Cu3FeS4 (I-42m): calculated and measured properties

### Lattice constant a
| source | value | notes |
|---|---|---|
| DFT (r2SCAN) | 5.218 Å | calculated |
| DFT-PBEsol | 5.139 Å | calculated |
| measured | 5.26 Å | powder X-ray diffraction |

### Lattice constant c
| source | value | notes |
|---|---|---|
| DFT-PBEsol | 10.14 Å | calculated |
| DFT (r2SCAN) | 10.35 Å | calculated |
| measured | 10.46 Å | powder X-ray diffraction |